Computed values

r2SCAN gives NNpO [P4/nmm] a modulus of rigidity of 76 GPa and an E-modulus of 205 GPa.
PBE predicts that BeF4Mn [I-4] has a largest site-resolved magnetic moment of 4.03 Bohr magnetons, a volume magnetization μ0M of 0.00 T and an energy of the lowest non-ferromagnetic order relative to the ferromagnetic state of -0.4 meV per magnetic atom.
r2SCAN predicts that BaNiS2 [I2_12_12_1] has a cell volume per atom of 23.2 Å³ per atom. Measurements on BaNiS2 (P4/nmm) find a volume of 21.82 Å³/atom (diffraction).
r²SCAN linear response, Monte Carlo gives ClCu2FeS2 [I-4m2] (transition: Néel) an antiferromagnetic ordering temperature T_N from linear-response exchange parameters of 435 K.
r2SCAN predicts that Ca2MnVO6 [P21/c] has a largest site-resolved magnetic moment of 2.25 Bohr magnetons, a volume magnetization μ0M of 0.22 T and an abs(P(EF)) of 100 %.
a learned potential, on a structure that the potential relaxed and DFT didn't predicts that N5Ti4 [I4/m] has a V_MLIP (MLIP-relaxed geometry, not DFT-relaxed) of 10.06 Å³ per atom, a ΔEf with both energy and relaxation from an ML potential instead of DFT of -1.518 eV/atom and a machine-learned force field energy above the hull of competing phases (MLFF-optimised geometry, not optimised by DFT) of 83 meV per atom.
r2SCAN gives Mg3N3Y [P6_3/mmc] a formation energy per atom of -1.17 eV/atom.
r2SCAN gives EuRh2Sb [Cmcm] (remark: the magnetic order is undecided) a largest site-resolved magnetic moment of 6.66 Bohr magnetons, a volume magnetization μ0M of 0.00 T, an abs(P(EF)) of 0.0 % and an energy of the lowest non-ferromagnetic order relative to the ferromagnetic state of -3 meV per magnetic atom.
HSE06 predicts that AgAuI2 [C2/m] has a computed electronic band gap of 2.46 eV.
r2SCAN predicts that Bi4Nb5 [I4/m] has a magnetic moment of 0.00 μB per atom.
r²SCAN+rVV10 gives KPdTe6Zr2 [R-3] (remark: the magnetic order is undecided) a magnetic moment of 0.10 μB per atom.
r2SCAN gives sodium tetrafluoroaurate [P4_2/m] a crystal density of 4.71 g/cc, an energy above the lowest-energy combination of other phases of 102 meV per atom and an E_coh of 3.15 eV/atom. When NaAuF4 (KBrF4 type, I4/mcm) is measured, the density is 5.88 g/cm³ (powder, X-ray density).
r2SCAN predicts that O6PtSr3Zn [R-3c] has an energy liberated on incorporation of CO2 of 2.02 eV per molecule and a CO2 uptake by weight in the first reaction step of 16.6 %.
r2SCAN predicts that MnAlC2 [P63/mmc] has a formation energy per atom of 0.30 eV/atom.
PBEsol predicts that Ba2LaNbO6 [C2/m] has a crystal density of 6.32 g/cc.
PBE gives Mn3Ga2Al [Cmmm] a largest site-resolved magnetic moment of 2.51 Bohr magnetons, a volume magnetization μ0M of 1.07 T, an abs(P(EF)) of 33 % and an energy of the lowest non-ferromagnetic order relative to the ferromagnetic state of 37 meV per magnetic atom.